ErNaSe2 (space group R-3m, no. 166) by HSE06 -> total magnetic moment per atom 0.75 μ_B/atom
L12-ordered PtFe3, +2.4% biaxial strain in (110), no Poisson relaxation by TM -> total magnetic moment per atom 2.20 μ_B/atom [observed: unstrained Fe0.75Pt0.25 (Pm-3m): saturation moment per atom 2.15 μB]
SnFeCo2 (space group P4/mmm, no. 123) by BLYP -> total magnetic moment per atom 1.37 μ_B/atom [observed: SnFeCo2 (Fm-3m): saturation moment per atom 1.295 μB (film, 5 K, magnetometry)]
dicobalt boride (Co2B) (space group I4/mcm, no. 140), at p = 8 GPa by HSE12s (remark: doubtful: it relaxed to a cell whose proportions differ from the given one's by over 8%) -> total magnetic moment per atom 1.25 μ_B/atom [observed: Co2B (I4/mcm) at ambient pressure: saturation moment per atom 0.507 μB (printed per 3d atom)]
GdAgTe2 (space group P-421m) by HSE06 -> total magnetic moment per atom 0.00 μ_B/atom
Cu2SrF6 (space group P-31m, no. 162) by r2SCAN+rVV10 -> total magnetic moment per atom 0.22 μ_B/atom
Fe3Ge (space group Pm-3m) by PBEsol -> total magnetic moment per atom 1.56 μ_B/atom [observed: saturation moment per atom 1.65 μB (cubic)]
RhO2F6 (space group P-1, no. 2), at p = 2 GPa by LDA -> total magnetic moment per atom 0.11 μ_B/atom
CoMg2Sr3O6 (space group C2, no. 5) by r²SCAN -> total magnetic moment per atom 0.25 μ_B/atom
Fe5Ru (space group C2/m) by r²SCAN -> total magnetic moment per atom 2.33 μ_B/atom
FeCo2Ga (space group Fm-3m) by r2SCAN+SOC -> total magnetic moment per atom 1.29 μ_B/atom [observed: saturation moment per atom 1.29 μB (at 4.2 or 5 K)]
Pt3Co (space group Pm-3m, no. 221), under +3.6% shear between [110] and [001] by GAM -> total magnetic moment per atom 0.87 μ_B/atom [observed: unstrained Co0.25Pt0.75 (Pm-3m): saturation moment per atom 0.61 μB]
MoCaAsO6 (space group P312, no. 149) by MGGAC -> total magnetic moment per atom 0.11 μ_B/atom
CuFe3 (space group I4/mmm, no. 139) by r2SCAN+SOC -> total magnetic moment per atom 2.11 μ_B/atom
TaVTi4Ga2 (space group I4/mmm), -2% biaxial strain in the (001) plane by r²SCAN -> total magnetic moment per atom 0.07 μ_B/atom
rhombohedral nickel trifluoride (space group R-3c, no. 167) by AM05 -> total magnetic moment per atom 0.25 μ_B/atom
CrCoCu2O4 (space group C2/m, no. 12), -1.2% (001) biaxial strain by HISS -> total magnetic moment per atom 0.00 μ_B/atom
kesterite-type MnCu2GeS4 by r2SCAN+rVV10 -> total magnetic moment per atom 0.00 μ_B/atom
CrZnF6 (space group R-3, no. 148) by r2SCAN+rVV10 -> total magnetic moment per atom 0.25 μ_B/atom
FeCo4Pd (space group P3m1), on the lattice of FeCo4Ni by PBEsol -> total magnetic moment per atom 1.05 μ_B/atom
NiFe2W (space group P4/mmm, no. 123), at p = 5 GPa by WC -> total magnetic moment per atom 0.42 μ_B/atom
NiPtCo2Cu2 (space group P4/mmm, no. 123) by HSE06 -> total magnetic moment per atom 0.95 μ_B/atom
Fe2PtPd (space group P4/mmm), +2.4% biaxial strain in the (001) plane by r²SCAN -> total magnetic moment per atom 1.80 μ_B/atom
InRuBa2O6 (space group Fm-3m, no. 225), +1.5% biaxial strain in (111), no Poisson relaxation by AM05 (remark: not the ground state) -> total magnetic moment per atom 0.30 μ_B/atom